In the lab, RbF (Fm-3m) shows a formation enthalpy of -131 kcal/mol (rock salt). Calculations on rock-salt rubidium fluoride with PBE yield a formation energy of -2.69 eV per atom.
With LAK, we obtain for a neutral vacant Mg site (Va(Mg)) (site 1 of 2) in magnesium zinc oxide (Mg2ZnO3) in P-1 (simulation box of 24 atoms) a theoretical largest gap near EF of 3.548 eV and a theoretical E_LUMO − E_HOMO of 0.000 eV.
With PET-MAD-S 1.6+D3(BJ) (machine-learned potential), we obtain for InAl3P2AsSb in Pmm2 a formation energy of -0.45 eV per atom.
With r2SCAN+rVV10, we obtain for a free-standing 2D crystal of Bi3SbTe6 in Cm (2-layer slab) (remark: doubtful) a conduction band minimum below the vacuum level of 4.36 eV.
Experimentally, bulk AlAs (cubic, F-43m) has a band gap of 2.16 eV (indirect). With HSE06@PBE, we obtain for the (10-10) surface of wurtzite AlAs in P63mc (13.9 Å film) a theoretical energy gap of 2.14 eV.
Calculations on the (0 1 0) surface plane of PbSi3CGe3 in Cm (7.7 Å thick film) with LDA (remark: doubtful: it includes the strain energy of another functional's geometry) yield a surface energy γ of 0.92 J/m2.
Measurements on bulk BeTe (F-43m) find a band gap of 2.8 eV. With PBE, we obtain for the (110) surface of BeTe in F-43m (7.9 Å film) a theoretical energy gap of 1.79 eV.
Calculations on the (0001) surface plane of Mn3Sn intermetallic in P63/mmc (4.3 Å thick film) with PBE yield a surface energy γ of 1.39 J/m2.
Calculations on a sheet of Ge4H with LDA yield an E_vac − E_VBM of 4.55 eV.
With PBEsol, we obtain for the (11-20) surface plane of GeSi3 in R3m (9.7 Å thick hydrogen-passivated film) a z_max − z_min of the non-H nuclei in the slab of 7.786 Å and a minimum interatomic distance excluding H atoms of 2.339 Å.
Measurements on Mo2S3Se (alloy, P63/mmc) find an optical gap of 1.79 eV (1 layer, photoluminescence). With r2SCAN+rVV10, we obtain for Mo2S3Se in Pmn21 a theoretical largest gap near EF of 0.855 eV and a theoretical E_LUMO − E_HOMO of 0.855 eV.
With MACE-MPA-0 (machine-learned potential), we obtain for the (11-20) surface plane of copper indium scandium oxide (Cu2InScO4) in P-3m1 (5.0 Å thick film) a surface energy γ of 0.98 J/m2.
As measured, Ga2O3 (R-3c) has a density of 6.44 g/cm³ (α, X-ray density) and a = 4.982, c = 13.439 Å (corundum). Calculations on α-gallium sesquioxide with PBEsol yield a volumetric mass density of 6.394 g/cc, a mean NN distance of 1.932 Å, a lattice parameter a of 5.006 Å, a unit-cell edge length c of 13.46 Å and a mean separation ⟨d⟩ between gallium and its 6 closest neighbors of 2.006 Å.
Calculations on Y2CaTe2Se2 in P2/m with PBEsol yield a volumetric mass density of 4.908 g/cc, a mean NN distance of 2.884 Å, a lattice parameter a of 7.121 Å, a lattice parameter b of 4.240 Å, a unit-cell edge length c of 7.247 Å and an angle between the a and c axes of the conventional cell of 102.7 deg.
Calculations on a neutral O interstitial defect (O(i)) in GaB6As in C2 (simulation box of 32 atoms) with r2SCAN+rVV10 (remark: doubtful: the average over energy may be far from the value at the Fermi level itself, and can even change the other way) yield a mean density of states in a window of roughly ±0.4 eV centred on EF of 0.054 states/eV per atom.
Calculations on a free-standing 2D crystal of AlN (aluminium nitride) with r2SCAN yield an E_vac − E_VBM of 5.56 eV.